| formula | symmetry | case | observed | theory | calculated band-gap energy [eV] |
|---|---|---|---|---|---|
| B1 PbSe | - | uniaxial strain ε = +3% along [001] | unstrained PbSe (Fm-3m): band gap = 0.27 eV (approximate) | GW (G₀W₀@PBEsol) | 0.6 |
| cubic BAs | F-43m | -1.5% biaxial strain in the (001) plane | unstrained BAs (cubic (zinc blende), F-43m): band gap = 1.82 eV (single crystal, 300 K, UV-visible absorption) | PBE0@PBE | 2.3 |
| CsO | Immm | - | - | PBEsol | 1.7 |
| ordered Si$_{0.5}$Ge$_{0.5}$ | P-6m2 | - | Si0.5Ge0.5 (alloy, amorphous): optical gap = 1.45 eV (film, hydrogenated a-Si,Ge:H, about 50 at.% Ge, glow discharge, Tauc plot) | GW (G₀W₀@PBE) | 0.9 |
| zinc-blende BP | F-43m | - | band gap = 2.0 eV (300 K) | GW (G₀W₀@PBE) | 1.9 |
| Al$_{2}$NbTi | I-4m2 | - | - | PBEsol | 0.0 |
| cubic Li$_{3}$Sb | - | - | band gap = 1.25 eV (β) | HSE06 | 1.2 |
| rock-salt LiBr | Fm-3m | at 10 GPa | LiBr (Fm-3m) at ambient pressure: optical gap = 7.2 eV (lowest absorption peak) | HSE06 | 6.9 |
| ordered Sc$_{0.5}$In$_{0.5}$N | P-4m2 | under biaxial strain of +1% in the (001) plane | - | GW (G₀W₀@PBE) | 2.1 |
| PdS | P6$_{3}$/mmc | - | PdS (P42/m): band gap = 1.6 eV (approximate, n-type) | r2SCAN | 0.0 |
| InCu$_{2}$Au | P3m1 | in the unit cell of AuAg$_{2}$In | - | PW91 | 0.0 |
| Au$_{2}$CuY$_{3}$ | P-3m1 | - | - | PBE | 0.0 |